Computed values

We ran PBE+D3 on GaAlNSb (Pmm2) and found that its formation energy is -0.19 eV/atom.

We ran PBE on PbMoO₃ (Pm3̄m) (at a pressure of 20 GPa) and found that its volume is 11.9 Å³/atom.

When CuAu-ordered InGaSb2 (P-4m2) (-2.4% uniaxial strain along [100]) is calculated with MACE-MPA-0 (machine-learned potential), the volume is 32.5 Å³/atom.

When BaSnO2 (P4mm) (on the lattice of PbSnO2) is calculated with rev-vdW-DF2, the calculated band gap is 1.07 eV.

When VTaTiC₃ (P3m1) is calculated with SevenNet-l3i5 (machine-learned potential), the volume is 10.2 Å³/atom.

When GeSn₄C (Cm) is calculated with PET-MAD-S 1.6 (machine-learned potential), the volume is 25.6 Å³/atom.

When ordered ZnSe₀.₅Te₀.₅ (R3m) is calculated with PBE, the lattice constant a is 4.220 Å, the lattice constant c is 20.65 Å, the density is 5.277 g/cm³, the mean distance to the nearest neighbour is 2.534 Å, the shortest distance from Te to its first shell of neighbours is 2.625 Å and the longest distance from Te to its first shell of neighbours is 2.671 Å.

When a nanosheet of VS₂ (cell parameters taken from VSe₂) is calculated with r²SCAN (remark: doubtful), the magnetic moment is 0.34 μB/atom.

When ScGe₂SbSe₅ (P3m1) ((0001) in-plane biaxial strain of -1.5%) is calculated with rev-vdW-DF2, the volume is 23.7 Å³/atom.

When TaMoC2 (P-6m2) (at 3 GPa) is calculated with PBEsol, the volume is 10.4 Å³/atom.

Experimentally, LaCo5 (P6/mmm) has an ordered moment of 1.6 μB (for Co, 293 K, time-of-flight neutron powder diffraction). We ran PBEsol on CaCu5-type LaCo₅ and found that its density of states within about 0.2 eV of the Fermi level is 1.589 states/eV per atom, its spin polarisation near the Fermi level is -79.92 % and its largest spin moment on one atom is 1.450 μB.

When Zr₅Te₂Se₂ (C2/m) (under biaxial strain of +2% in the (100) plane, other dimensions fixed) is calculated with LDA, the density of states within about 0.2 eV of the Fermi level is 0.594 states/eV per atom, the energy relative to the unstrained cell is 9.239 meV/atom and the mean in-plane stress, positive in tension is 3.222 GPa.

When thortveitite-type In₂Si₂O₇ is calculated with PBE, the electron effective mass is 0.35 m_e.

When Al4PAs3 (Cm) (on the lattice of Ga4PAs3) is calculated with GFN1-xTB (tight binding) (remark: without LO-TO splitting), the highest zone-center phonon is 332 cm-1.

When 2H-SiC (P63mc) (-0.5% uniaxial strain along [0001]) is calculated with Vashishta (force field), the energy relative to the unstrained cell is 0.236 meV/atom and the uniaxial stress, positive in tension is -1.474 GPa.

We ran PET-OMat-S+D3(BJ) (machine-learned potential) on Mg₃P₂ (P3̄m1) and found that its bulk modulus is 68 GPa.